Calculations on Ruddlesden-Popper Sr2ZrO4 with DFT-PBEsol yield a wavenumber of the lowest-lying optical phonon at the Brillouin zone centre (negative if imaginary) of -47.16 cm-1. Calculations on tetragonal Li2SrSnS4 (I-42m) (at p = 1 GPa) with optB88-vdW yield an electron effective mass m* of 0.70 m_e. With SevenNet-l3i5 (machine-learned potential), we obtain for monoclinic NaAgH2O2 (Pm) a wavenumber of the lowest-lying optical phonon at the Brillouin zone centre (negative if imaginary) of -169.4 cm-1. With DFT-PBEsol, we obtain for trigonal ordered Cd0.5Hg0.5S (P3m1) a crystallographic density D_x of 6.234 g/cm3, an average distance from each atom to its closest neighbor of 2.533 Å, a lattice constant a of 4.147 Å, a c of 20.23 Å and a ⟨d⟩ from the S site to its 4 NNs of 2.536 Å. With DFT-PBE, we obtain for tetragonal ordered SrHf0.5Zr0.5O3 (I4/m) ((001) biaxial strain, ε_∥ = -1.5%, ε_⊥ = 0) an electron effective mass m* of 0.69 m_e. Calculations on TaNbTe5 (Pm) (at 2 GPa) with DFT-PBE (remark: doubtful) yield a DOS within ~0.2 eV of E_F of 0.691 states/eV per atom. Calculations on hexagonal Ti6AlSiC4 (P-6m2) with optB88-vdW yield a DOS within ~0.4 eV of E_F of 0.318 states/eV per atom. Calculations on alpha-Ti (P63/mmc) (-0.5% biaxial strain in the (0001) plane) with GFN1-xTB (tight binding) yield a mean atomic volume of 18.1 A^3/atom. Experimentally, unstrained Ti (P63/mmc) has a volume of 17.66 Å³/atom (diffraction).